YInAl6O12 (space group P1, No. 1) was studied in DFT-r2SCAN, where its CBM effective mass equals 0.39 mₑ. Within rev-vdW-DF2, a 2D slab of alpha-GeSe (space group Pnma, No. 62) (2-layer-thick film) is found to have an ionization energy of 4.70 eV. Experiment gives GeSe (orthorhombic (GeS-type, Pnma)) an ionisation energy of 5.47 eV (photoemission). The (10-10) surface of AlCu (space group R-3m) (4.0 Å film) was studied in revPBE, where its near-Fermi-level density of states (DOS, window half-width ≈ 0.2 eV) equals 0.453 states/eV per atom. Within PBEsol+U, MgCdZn6O8 (space group Pm, No. 6) (remark: doubtful: it includes the strain energy of another functional's geometry) is found to have an E_mix (ref. MgZn3O4 and CdZn3O4, both Pm) of 3.820 meV/atom. Ge substituting for Ga in Al2GaNP2 (space group P3m1) (1 in 4) was studied in DFT-PBE (remark: doubtful), where its net spin magnetisation per cell equals 0.099 μ_B and its maximum local spin moment equals 0.021 μ_B. InGaS3 (space group R3c, No. 161) was studied in SCAN (remark: doubtful: it includes the strain energy of another functional's geometry), where its E_f equals -0.63 eV per atom. A neutral vacancy on the Mg sublattice (site 2 of 3) in Mg6ZnO7 (space group C2/m, No. 12) (simulation box of 42 atoms) was studied in DFT-r2SCAN, where its net spin magnetisation per cell equals 2 μ_B and its maximum local spin moment equals 0.236 μ_B. CoFe2O4 (space group Fd-3m) was studied in DFT-PBEsol, where its near-Fermi-level density of states (DOS, window half-width ≈ 0.4 eV) equals 0.809 states/eV per atom, its spin polarization near the Fermi level equals -91.66 % and its maximum local spin moment equals 2.193 μ_B. Within MACE-MPA-0+D3(BJ) (machine-learned potential), a neutral S-on-Cu antisite in Cu2SO4 (space group Fddd) (28-atom cell, from the pure elements) is found to have an E_form of 0.66 eV. Within DFT (LDA), InAlO3 (space group Cm) is found to have a theoretical Eg of 1.90 eV. Si7C (space group P3m1, No. 156) was studied in GFN1-xTB (tight binding), where its atomic volume equals 19.3 Å³/atom. Mo substituting for W in NbWCN (space group Pmma) (12.5% Mo) was studied in DFT-PBEsol, where its near-Fermi-level density of states (DOS, window half-width ≈ 0.4 eV) equals 0.262 states/eV per atom. the theta-Al2O3 (001) surface (space group C2/m, No. 12) (film 16.4 angstroms in thickness) was studied in DFT-PBEsol, where its electron affinity (EA) equals 3.85 eV. Experiment gives Al2O3 (phase not stated) an electron affinity of 1.92 eV. Within PBE+D3(BJ), Bi2InSbTe6 (space group Cm) (remark: doubtful) is found to have a near-Fermi-level density of states (DOS, window half-width ≈ 0.2 eV) of 0.062 states/eV per atom. Within SevenNet-l3i5 (machine-learned potential), MgBe3O4 (space group P3m1, No. 156) (remark: without LO-TO splitting) is found to have an ω_max(Γ) of 1032 1/cm. Within DFT-PBE, the Si2GeN4 (010) surface (space group P2_1/m, No. 11) (film 6.0 angstroms in thickness) is found to have a ⟨dNN⟩ of 1.698 Å, a geometric slab thickness excluding atomic radii of 4.967 Å and a minimum interatomic distance of 1.617 Å. Within optB88-vdW, the (11-20) surface of AgIn (space group P3m1) (6.5 Å film) is found to have a workfunction of 4.29 eV. Within PET-OMAD-S+D3(BJ) (machine-learned potential), a sheet of I-Cu2WS4 (space group I-42m) (2 layers) is found to have a cleavage energy Ecl of 0.61 J/m2. Within PBE0, CdSc2O4 (space group Fd-3m, No. 227) is found to have a theoretical widest DOS gap near the Fermi level EF of 5.058 eV and a theoretical highest occupied to lowest unoccupied eigenvalue gap of 5.058 eV. Within DFT-PBE, the ZnSiPAs (11-20) surface (space group R3m, No. 160) (film 9.7 angstroms in thickness) is found to have an E_surf of 0.41 J/m2. Within SCAN, Hf2SnSiO8 (space group Immm) is found to have a CBM effective mass of 0.39 mₑ. Within PBE+D3(BJ), Sb substituting for Mo in WMoS4 (space group P-6m2) (under +2.25% of biaxial strain in the (0001) plane, 25% Sb) (remark: doubtful) is found to have a net spin magnetisation per cell of 0.231 μ_B and a maximum local spin moment of 0.039 μ_B. A neutral vacancy on the Hf sublattice in B1 HfN (supercell size: 32 atoms, chemical potential limit: N-rich) was studied in DFT-PBE, where its E_form equals -1.54 eV. Substitutional Al on the In site (4-fold site) in tetragonal InTe (1 in every 16 substituted) was studied in DFT-PBE, where its theoretical highest occupied to lowest unoccupied eigenvalue gap equals 0.000 eV.